Computed values

When SiO2 (P1) (+2% biaxial strain in the (001) plane) is calculated with DFT (PBEsol), the mean electron effective mass is 0.58 m_e. Experimentally, SiO2 (amorphous) has an electron mass of 0.5 m_e (film, tunnelling effective mass, thermally grown thin oxide, Fowler-Nordheim tunnelling).

When a two-dimensional structure of S1 Se1 Ti1 is calculated with DFT (PBEsol), the formation energy is -1.11 eV/atom.

We ran DFT (r2SCAN) on the magnesium cadmium zinc oxide Mg<sub>2</sub>CdZnO<sub>4</sub> (Pm) (remark: without LO-TO splitting) and found that its highest zone-center phonon frequency is 596 cm-1.

When B1 C2 Ni6 (P-62m) is calculated with DFT (LDA), the volume is 8.3 Å³/atom.

When InAlAsP (Pmm2) is calculated with PBE0, the calculated smallest direct gap is 2.526 eV.

We ran DFT (PBEsol) on rutile SnO<sub>2</sub> (P4<sub>2</sub>/mnm) (-1% uniaxial strain parallel to [001]) and found that its energy relative to the unstrained cell is 1.206 meV/atom and its uniaxial stress, positive in tension is -3.070 GPa.

When the molybdenum chromium boride MoCrB<sub>8</sub> (C2/m) (+0.8% uniaxial strain parallel to [010]) is calculated with DFT (PBEsol), the volume is 7.9 Å³/atom.

We ran PBE+D3(BJ) on the tungsten molybdenum rhenium selenide W<sub>2</sub>MoReSe<sub>8</sub> (P3m1) and found that its density of states within about 0.4 eV of the Fermi level is 0.253 states/eV per atom, its spin polarisation near the Fermi level is 10.58 % and its largest spin moment on one atom is 0.236 μB.

When pyrochlore Lu<sub>2</sub>Sn<sub>2</sub>O<sub>7</sub> is calculated with PBE0, the calculated smallest direct gap is 5.091 eV.

When the cobalt platinum nickel silicide CoPtNi<sub>2</sub>Si<sub>4</sub> (Pm) (+1% uniaxial strain parallel to [001]) is calculated with optB88-vdW, the calculated band gap is 0.00 eV.

When Ag (I4/mmm) is calculated with DFT (PBE), the volume is 18.0 Å³/atom. In the lab, Ag (Fm-3m) shows a volume of 17.06 Å³/atom (diffraction).

When the calcium nickel tantalum oxide Ca<sub>2</sub>Ni<sub>2</sub>Ta<sub>3</sub>O<sub>10</sub> (Fmm2) is calculated with PBE+U, the largest spin moment on one atom is 0.970 μB.

When the Au-Cu-Ag compound Au<sub>3</sub>Cu<sub>2</sub>Ag<sub>3</sub> (P-4m2) is calculated with revPBE+D3(BJ) (remark: doubtful: the k-mesh, or the interpolation on it, may be too coarse), the density of states within about 0.2 eV of the Fermi level is 0.323 states/eV per atom.

When C40 VSi2 (P6422) (-3% biaxial strain in the (10-10) plane) is calculated with PET-OMat-S (machine-learned potential), the volume is 12.2 Å³/atom. When unstrained VSi2 (P6422) is measured, the volume is 12.82 Å³/atom (diffraction).

When CoPt2Si6 (Immm) is calculated with MACE-MPA-0 (machine-learned potential), the lowest optical phonon at the zone centre (negative if imaginary) is 63.61 cm⁻¹.

We ran DFT (r2SCAN) on Cl1 Na3 O1 (Pm-3m) ((001)-plane biaxial strain: -1%) and found that its lowest optical phonon at the zone centre (negative if imaginary) is 80.42 cm⁻¹, its mean electronic relative permittivity is 2.656, its long-wavelength refractive index (mean over directions) is 1.630 and its birefringence (extraordinary less ordinary index) is 0.003.

We ran PBE+D3(BJ) on the indium sulfide InS (C2/m) ((001)-plane biaxial strain: +1%) and found that its volume is 23.0 Å³/atom. Experimentally, unstrained InS (Pnnm) has a volume of 23.29 Å³/atom (diffraction).

When C1 Ge1 Pb1 Te1 (P3m1) (using the PbGeCSe cell parameters) is calculated with DFT (LDA), the density of states within about 0.2 eV of the Fermi level is 0.227 states/eV per atom and the mean Fermi velocity is 12.39 10⁵ m/s.

When the manganese lanthanum yttrium oxide MnLaYO<sub>4</sub> (I4mm) is calculated with DFT (PBE), the density of states within about 0.2 eV of the Fermi level is 0.359 states/eV per atom, the spin polarisation near the Fermi level is -63.50 % and the largest spin moment on one atom is 3.232 μB.

When double perovskite Ba2ScNbO6 (Fm-3m) is calculated with GW (G₀W₀@PBE), the calculated band gap is 4.12 eV.

When the potassium tin chloride K<sub>2</sub>SnCl<sub>6</sub> (P2<sub>1</sub>/c) is calculated with PET-OMAD-S (machine-learned potential), the formation energy is -1.52 eV/atom. As measured, K2SnCl6 (cubic, Fm-3m) has a formation enthalpy of -1482 kJ/mol.

When Al1 Au1 Se1 Te1 (P4/nmm) ((001)-plane biaxial strain: -1%) is calculated with rev-vdW-DF2, the strain normal to the (001) plane is 1.556 %.

When Ag1 La3 S7 Si1 (P6<sub>3</sub>) ((0001)-plane biaxial strain: -1.5%) is calculated with DFT (PBE), the lattice constant a is 10.33 Å, the lattice constant c is 5.914 Å, the density is 4.720 g/cm³, the mean distance to the nearest neighbour is 2.433 Å, the shortest distance from La to its first shell of neighbours is 2.908 Å and the longest distance from La to its first shell of neighbours is 3.724 Å. Experimentally, unstrained Ag1 La3 S7 Si1 (P63) has a = 10.421, c = 5.785 Å (293 K, diffraction).

When the Hf-Ag compound Hf<sub>2</sub>Ag (I4/mmm) (under 6 GPa) is calculated with DFT (PBEsol), the volume is 19.0 Å³/atom.